DFT results

In the lab, unstrained KMnF3 (Pnma) shows an ordered moment of 4.8 μB (for Mn, 10 K, neutron powder diffraction). We ran r2SCAN on KMnF3 (space group I4/mcm) (+3% uniaxial strain along [001], other dimensions held) (remark: not the ground state) and found that its largest on-site spin moment is 4.260 μB.